DFT results

Q: What does BEEF-vdW give for orthorhombic NdGaO3?
A: The cell parameter a is 5.637 Å, the cell parameter along the b axis is 7.831 Å and the length of lattice vector c is 5.490 Å.
Measurements on NdGaO3 (Pnma) find a = 3.841 Å (perovskite, pseudocubic lattice parameter, on the paper's own axes).

Q: What does vdW-DF3-opt2 give for hexagonal Bi2Ge3O9 [P63/m, No. 176]?
A: The C33 is 79.7 GPa, the C44 is 26.8 GPa and the C66 is 42.5 GPa.

Task: estimate the r²SCAN+rVV10 result for rhombohedral Na2SrGeS4 [R3c, No. 161].
Answer: cell parameter a 23.481 Å and length of lattice vector c 6.912 Å
Experimentally, it has a = 23.543, c = 6.946 Å (296 K, diffraction).

Task: estimate the r²SCAN+D3 result for scheelite-type BaWO4 (remark: the highest of several in any direction).
Answer: LO phonon frequency at Γ 904 cm-1

Task: estimate the r²SCAN with independent particles and HSE06's gap, where absorption reaches 1 per μm result for Ge (r²SCAN-relaxed geometry).
Answer: calculated optical gap 0.87 eV

Q: What does RPBE give for monoclinic NdPO4 [P21/c, No. 14]?
A: The high-frequency relative permittivity is 3.44.

Q: What does optB86b-vdW give for rock-salt CsF [Fm-3m, No. 225]?
A: The C33 is 53.9 GPa, the C44 is 6.9 GPa and the C66 is 6.9 GPa.
Measurements on it find a C44 of 7.03 GPa (NaCl structure, single crystal, 298 K, adiabatic, ultrasonic).

Task: estimate the PBE0 result for orthorhombic BiCu3O2(SeO3)2Cl [Pmmn, No. 59].
Answer: cell parameter a 6.361 Å, cell parameter along the b axis 9.671 Å and length of lattice vector c 7.352 Å
Experimentally, it has a = 6.354, b = 9.63, c = 7.22 Å (diffraction, on the paper's own axes).

Task: estimate the LAK result for tetragonal BaCuTeF [P4/nmm, No. 129].
Answer: cell parameter a 4.481 Å and length of lattice vector c 9.595 Å
In experiments on BaCuTeF (P4/nmm), a = 4.43, c = 9.371 Å (cell quoted from ICSD entry 245624).

Q: What does optB86b-vdW give for Ruddlesden-Popper Sr2TiO4?
A: The cell parameter a is 3.887 Å and the length of lattice vector c is 12.583 Å.
Experiment gives Sr2TiO4 (I4/mmm) a = 3.88, c = 12.6 Å (K2NiF4 type, X-ray diffraction).

Task: estimate the r²SCANh result for orthorhombic HgCl2 [Pnma, No. 62].
Answer: calculated min. direct gap 4.06 eV
As measured, HgCl2 (Pnma) has a band gap of 4.4 eV.

Q: What does revPBE+D3 give for Nb2AlC MAX phase [P63/mmc]?
A: The isotropic shear modulus is 128 GPa, the Young's modulus (isotropic average) is 316 GPa, the isotropic Poisson's ratio is 0.230, the C11 is 343 GPa, the C12 is 109 GPa and the C13 is 132 GPa.
In the lab, it shows a shear modulus of 117 GPa, a Young's modulus of 294 GPa (ceramic) and a Poisson's ratio of 0.21.

Q: What does DFT-PBEsol give for willemite (Zn2SiO4)?
A: The cell parameter a is 13.959 Å and the length of lattice vector c is 9.280 Å.
In experiments on Zn2SiO4 (R-3), a = 13.94, c = 9.31 Å (willemite).

Task: estimate the HSEsol result for melilite-type Sr2CdGe2OS6.
Answer: cell parameter a 9.574 Å and length of lattice vector c 6.160 Å
Experiment gives it a = 9.573 Å (tetragonal).

Task: estimate the optB88-vdW result for rhombohedral LiNO3 [R-3c, No. 167].
Answer: volume 9.5 A^3/atom

Q: What does DFT-PBE give for Pb2VO2(SeO3)2Cl [P21]?
A: The volume is 16.8 A^3/atom.
Experiment gives Pb2VO2(SeO3)2Cl (P21) a volume of 15.75 Å³/atom (293 K, diffraction).

Q: What does PBE+U give for rhombohedral CuCrO2 [R-3m, No. 166]?
A: The incompressibility is 155 GPa.
When CuCrO2 (R-3m) is measured, the bulk modulus is 156 GPa (delafossite, rhombohedral, powder, high-pressure XRD).

Q: What does DFT (r2SCAN) give for cubic BaSnO3 [Pm-3m]?
A: The isotropic Poisson's ratio is 0.232, the C12 is 90.7 GPa and the C13 is 90.7 GPa.
Experiment gives it a Poisson's ratio of 0.221 (polycrystal, 95% dense, ultrasonic pulse-echo).

Task: estimate the vdW-DF3-opt2 result for β-K2SO4.
Answer: cell parameter a 7.418 Å, cell parameter along the b axis 5.711 Å and length of lattice vector c 9.993 Å
Experimentally, it has a = 7.476, b = 5.763, c = 10.071 Å (diffraction, on the paper's own axes).

Task: estimate the RPBE result for cubic GdB6 [Pm-3m, No. 221].
Answer: isotropic shear modulus 93.0 GPa, Young's modulus (isotropic average) 234 GPa, isotropic Poisson's ratio 0.258, C11 444 GPa, C12 19.4 GPa and C13 19.4 GPa
Measurements on it find a Young's modulus of 209 GPa (polycrystal, 96.7% dense), a C11 of 467 GPa (single crystal, 200 K, ultrasonic) and a C12 of 51 GPa (single crystal, 200 K, ultrasonic).

Task: estimate the B3LYP result for RbClO3 [R3m].
Answer: calculated band gap 7.39 eV

Q: What does SCAN give for Ba2Cu3O4Cl2 [I4/mmm]?
A: The calculated min. direct gap is 1.15 eV.

Q: What does hybrid DFT (HSE06) give for sperrylite (PtAs2)?
A: The calculated band gap is 0.69 eV.
Experimentally, it has a band gap of 0.8 eV (thermal gap).

Q: What does HSE06, corrected for spin-orbit coupling give for rhombohedral Ag5IO6 [R-3c, No. 167]?
A: The calculated min. direct gap is 1.18 eV.
In the lab, it shows a band gap of 1.4 eV (optical).